formula	space group	system	observed	method	remark	result
SnGeSi	Cm	+1.6% biaxial strain in the (001) plane	-	GGA-PBE	-	longest distance from Si to its first shell of neighbours 2.639 Å; strain normal to the (001) plane -0.982 %
monoclinic Ge1 Mn2 Mo1 O7	Cm	(001)-plane biaxial strain: -3%	-	GGA-PBEsol	-	largest spin moment on one atom 4.271 μB; energy relative to the unstrained cell 12.74 meV/atom; mean in-plane stress, positive in tension -5.037 GPa
rock-salt HgTe	Fm-3m	-	-	r²SCAN	-	density of states within about 0.2 eV of the Fermi level 0.589 states/eV per atom; mean Fermi velocity 7.255 10⁵ m/s
γ-trisilicon tetranitride	Fd-3m	under biaxial strain of +2.4% in the (001) plane, other dimensions fixed	-	GGA-PBEsol	-	mean distance to the nearest neighbour 1.832 Å; shortest distance from N to its first shell of neighbours 1.809 Å; longest distance from N to its first shell of neighbours 1.920 Å
rhombohedral Pb4 S1 Se1 Te2	R3m	(0001)-plane biaxial strain: +2%	-	GFN1-xTB (tight binding)	-	energy relative to the unstrained cell 5.096 meV/atom; mean in-plane stress, positive in tension 1.520 GPa
cubic Li3 Pb1	Fm-3m	-	volume 18.69 Å³/atom (diffraction)	MACE-MPA-0 (machine-learned potential)	-	volume 19 Å³/atom
tetragonal hafnium titanate	P-4m2	pressurized to 3 GPa	-	LDA	doubtful	hole mass (harmonic mean over directions) 1.073 m_e
tetragonal B1 Cu2 K1 N2	I4/mmm	-	-	RPBE	-	volume 13 Å³/atom
ZrV2N3	Immm	-	-	MACE-MPA-0 (machine-learned potential)	-	lowest optical phonon at the zone centre (negative if imaginary) -93.55 cm⁻¹
hexagonal Cd1 Eu6 In1	P-6m2	-	-	PET-OMat-S (machine-learned potential)	-	bulk modulus 19 GPa
Cd8S5Se3	P3m1	-	-	MACE-MPA-0 (machine-learned potential)	-	volume 28 Å³/atom
Mn2Sb	P4/nmm	spins alternating (110) planes	-	GGA-PBE	doubtful: it includes the strain energy of another functional's geometry	energy relative to the ferromagnetic start -139.1 meV per Mn atom
hexagonal Ge3 N8 Si3	P-6	-	-	HSE06@PBE	-	theoretical smallest direct gap 4.509 eV
monoclinic Ga3 O6 Sc1	Cm	-	-	r²SCAN	-	theoretical smallest direct gap 3.483 eV
rhombohedral Pb1 Se3 Ti1	R3m	-	-	LDA	-	formation energy -0.8 eV/atom
Sn2GeSiO8	Cmm2	+1% biaxial strain in the (001) plane	-	HSE06@PBE	-	theoretical band gap 2.9 eV
cubic K1 La1 Nb1 O6 Pb1	F-43m	pressurized to 2.5 GPa	-	GGA-PBEsol	-	lattice constant a 8.317 Å; density 6.629 g/cm³; mean distance to the nearest neighbour 2.173 Å; mean distance from the Pb site to its 6 nearest neighbours 2.210 Å
trigonal Ge2 Sc2 Te5	P-3m1	-	-	rVV10	-	hole mass (harmonic mean over directions) 0.815 m_e; shear modulus (Hill average) 20.82 GPa; Young's modulus (Hill average) 52.36 GPa; elastic constant C11 74.90 GPa; elastic constant C12 20.25 GPa
orthorhombic Hf1 O9 Pb3 Zr2	Amm2	-	-	GGA-PBE	-	mean electron effective mass 0.35 m_e
orthorhombic Au3 Co3 In1 Sn1	Pmm2	-	-	SCAN	-	density of states within about 0.2 eV of the Fermi level 0.426 states/eV per atom; spin polarisation near the Fermi level -24.63 %; largest spin moment on one atom 1.889 μB
orthorhombic Ge1 O8 Si1 Zr2	Cmm2	-	-	GGA-PBE	-	formation energy -2.6 eV/atom
W3MoSe8	Pmm2	at 3 GPa	-	SevenNet-l3i5+D3(BJ) (machine-learned potential)	-	volume 19 Å³/atom
monoclinic Ge1 N4 Si2	Cc	+0.8% axial strain in the [100] direction	-	GGA-PBE	-	longest distance from Si to its first shell of neighbours 1.789 Å; mean transverse strain -0.277 %
cubic Al1 Co1 Cu1	F-43m	-	-	PET-OMat-S (machine-learned potential)	-	bulk modulus 120 GPa